DFT results

Within r2SCAN+rVV10, Pd$_4$Zn$_3$I (I4/mmm) is found to have a formation energy of -0.49 eV/atom.

Within r2SCAN+rVV10, CaSnS2 (R-3m) is found to have a formation energy of -1.41 eV/atom.

Within DFT-r2SCAN, NaMgF3 (Pnma) is found to have a formation energy of -3.51 eV/atom. When it is measured, the formation enthalpy is -1702 kJ/mol (powder, 298 K, precipitation calorimetry).

CsPd5GaTe2 (P4/mmm) was studied in r2SCAN+rVV10, where its formation energy equals -0.61 eV/atom.

Within DFT-r2SCAN, Cu$_2$PdWTe$_4$ (P$\bar{4}$2m) is found to have a formation energy of -0.17 eV/atom.

NaLuPd$_6$O$_8$ (Pm$\bar{3}$) was studied in DFT-r2SCAN, where its formation energy equals -1.25 eV/atom.

Within DFT-HSE06, lead hafnate (Amm2) is found to have a formation energy of -2.56 eV/atom.

K$_2$Zn (Pnma) was studied in r2SCAN+rVV10, where its formation energy equals 0.12 eV/atom.

Within DFT-r2SCAN, ScRhH4 (Cmcm) is found to have a formation energy of -0.47 eV/atom.

CuIn$_2$Ge$_2$P$_5$ (C2) was studied in DFT-r2SCAN, where its formation energy equals -0.21 eV/atom.

Within HSE06+D3, ZrCl3 (P63/mcm) is found to have a formation energy of -1.98 eV/atom. Measurements on ZrCl3 (phase not stated) find a formation enthalpy of -179 kcal/mol (single crystal, 298.15 K).

Within r2SCAN+rVV10, CaY$_2$Te$_3$ (P6$_3$/mmc) is found to have a formation energy of -1.67 eV/atom.

thallium bismuth telluride (R$\bar{3}$m) was studied in rev-vdW-DF2, where its formation energy equals -0.29 eV/atom.

Se$_2$S (C2) was studied in rev-vdW-DF2, where its formation energy equals 0.03 eV/atom.

SrBe$_3$P$_3$ (P4$_2$mc) was studied in DFT-r2SCAN, where its formation energy equals -0.63 eV/atom.

CsInO2 (R-3m) was studied in r2SCAN+rVV10, where its formation energy equals -1.72 eV/atom.

Within DFT-PBEsol, SrIn$_3$Pb (I$\bar{4}$m2) is found to have a formation energy of -0.24 eV/atom.

KLi$_3$Hg$_2$ (P6/mmm) was studied in DFT-r2SCAN, where its formation energy equals -0.23 eV/atom.

Lu$_6$FeSb$_2$ (P$\bar{6}$2m) was studied in DFT-PBEsol, where its formation energy equals -0.56 eV/atom.

Within DFT-r2SCAN, Li$_7$Lu$_2$Ir$_3$ (P4/mmm) is found to have a formation energy of -0.34 eV/atom.

Within r2SCAN+rVV10, NbMo2Si6 (Fmmm) is found to have a formation energy of -0.47 eV/atom.

ZrCl$_2$F (Cmcm) was studied in r2SCAN+D4, where its formation energy equals -2.56 eV/atom.

Within DFT-r2SCAN, CaCu$_2$S$_2$ (P$\bar{3}$m1) is found to have a formation energy of -1.10 eV/atom.

Within r2SCAN+rVV10, Zr$_3$N$_2$S (P6$_3$/mmc) is found to have a formation energy of -1.92 eV/atom.

Within DFT-r2SCAN, CaPd3 (Pm-3m) is found to have a formation energy of -0.52 eV/atom.

Zr3Sn (I4/mmm) was studied in DFT-r2SCAN, where its formation energy equals -0.37 eV/atom.

Within DFT-r2SCAN, barium tantalum oxynitride (Cc) is found to have a formation energy of -2.66 eV/atom.

bismuth metasilicate (Cmc2$_1$) was studied in DFT-r2SCAN, where its formation energy equals -1.99 eV/atom.

BaCd (Pm$\bar{3}$m) was studied in DFT-r2SCAN, where its formation energy equals -0.35 eV/atom.

silver isocyanate (P2$_1$/m) was studied in rev-vdW-DF2, where its formation energy equals -0.27 eV/atom. In the lab, it shows a formation enthalpy of -22.8 kcal/mol (cyanate, 298 K).

Within DFT-r2SCAN, ThPtSn (Pnma) is found to have a formation energy of -1.04 eV/atom.

NbHS$_2$ (P6$_3$/mmc) was studied in rev-vdW-DF2, where its formation energy equals -0.93 eV/atom.